Crystal  Symmetry  Case  experimental value  Method  Bulk modulus [GPa]
orthorhombic Zr-Ta-Sn compound Zr$_{3}$Ta$_{3}$Sn$_{4}$  Amm2  -  -  PET-OMat-S (machine-learned potential)  127
rhombohedral ordered Ge$_{0.5}$Si$_{2.5}$N$_{4}$  R$\bar{3}$m  -  -  DFT (PBE)  280
cubic Li-Mg-Zn compound LiMg$_{2}$Zn  Fm$\bar{3}$m  -  -  MACE-MPA-0 (machine-learned potential)  34
trigonal Ca-Mg-Bi compound CaMg$_{2}$Bi$_{2}$  P$\bar{3}$m1  -  bulk modulus = 37 GPa (synchrotron XRD in a diamond anvil cell)  SevenNet-l3i5 (machine-learned potential)  35
trigonal cesium thallium titanium chloride CsTlTiCl$_{6}$  P3m1  -  -  DFT (PBEsol)  10
trigonal MgGeN$_{2}$  P3m1  -  -  DFT (PBEsol)  139
MgCuO2  Pmc21  -  -  PET-OMat-S (machine-learned potential)  123
monoclinic iron copper selenide Fe$_{3}$Cu$_{3}$Se$_{4}$  Cm  -  -  PET-OMat-S (machine-learned potential)  54
orthorhombic ordered Sn$_{0.125}$Si$_{0.875}$  Pmm2  on the lattice of GeSi7  -  GFN1-xTB (tight binding)  99
rhombohedral BN  -  -  bulk modulus = 33.4 GPa (rhombohedral, energy-dispersive XRD)  rev-vdW-DF2  140
hexagonal Hf$_{6}$AlSiC$_{4}$  P$\bar{6}$m2  -  -  PET-MAD-S 1.6 (machine-learned potential)  158
BaSrRu2O6  Fm-3m  -  -  SevenNet-0 (machine-learned potential)  142